Calculated properties

MS-B86bl run on AlPd7 in P-1 (remark: doubtful: it includes the strain energy of another functional's geometry) finished: formation energy from the elements = -0.36 eV per atom
r2SCAN+rVV10 run on Zr2NbSe3Te3 in P3m1 finished: mean atomic volume = 26.9 A^3/atom
PET-MAD-S 1.6 (machine-learned potential) run on Cl6Mg2Pb in P-31m finished: elastic stiffness coefficient c44 = 20.51 GPa, Poisson's ratio (Voigt–Reuss–Hill average) = 0.312, polycrystalline longitudinal sound velocity = 4.213 km/s, polycrystalline transverse sound velocity = 2.201 km/s, θ_D^el = 249.7 K
HSE run on Sc8AsP5S2 in Immm finished: near-Fermi-level density of states (DOS, window half-width ≈ 0.4 eV) = 0.198 states/eV per atom
PET-OMat-S (machine-learned potential) run on FeIn5 in I4/mcm finished: lowest zone-center optical phonon frequency (negative if imaginary) = 30.62 1/cm
HSE run on ordered YAuSi0.25Ge0.75 in Cm, +2.4% biaxial strain in the (010) plane, other dimensions held finished: near-Fermi-level density of states (DOS, window half-width ≈ 0.4 eV) = 0.321 states/eV per atom, strain energy = 15.36 meV/atom, average in-plane stress (tensile positive) = 4.662 GPa
PET-MAD-S 1.6 (machine-learned potential) run on ordered SnS0.2Te0.8 in Imm2, at 6 GPa finished: mean atomic volume = 27.8 A^3/atom
PET-MAD-S 1.6 (machine-learned potential) run on B3Cr5 in I4/mcm, +1.5% biaxial strain in the (001) plane finished: mean atomic volume = 9.2 A^3/atom [measured: unstrained B3Cr5 (I4/mcm): volume = 9.91 Å³/atom (diffraction)]
HSE run on BaGaNi2 in P63/mmc finished: computed band gap E_g = 0.00 eV
HSE run on Br2ClTl3 in P-3m1 finished: formation energy from the elements = -1.01 eV per atom
evGW0@r2SCAN run on Cl3Ge in R-3 (remark: doubtful: the result may owe much to the strain of another method's geometry) finished: optical reflectance for 589 nm light = 5.985 %, index of refraction at 589 nm = 1.648, index of refraction at 193 nm = 1.900, extinction coefficient at 193 nm = 0.000
r²SCAN run on AlBGa3N5 in R3m finished: m_h* (harmonic average over directions) = 0.581 m_0
PBEsol+DMFT run on Co5Ir2 in R-3m, +2.25% biaxial strain in the (0001) plane, other dimensions held finished: largest paramagnetic-state d-shell local moment at long times = 0.954 μ_B, largest instantaneous d-shell magnetic moment = 1.682 μ_B, mass enhancement m*/m = 2.173
GGA-PBEsol run on gadolinium cuprate (Gd2CuO4) in I4/mmm, -0.8% uniaxial strain along [100] finished: net spin moment = 2.00 μB/atom
GGA-PBEsol run on BiGaSn in I4mm, +1% biaxial strain in the (100) plane, other dimensions held finished: near-Fermi-level density of states (DOS, window half-width ≈ 0.2 eV) = 0.512 states/eV per atom, ⟨v_F⟩ = 10.99 10⁵ m/s, strain energy = 1.799 meV/atom, average in-plane stress (tensile positive) = 1.133 GPa
HSE run on Ca3OZn in Pm-3m (remark: doubtful) finished: polycrystalline transverse sound velocity = 3.542 km/s, θ_D^el = 411.1 K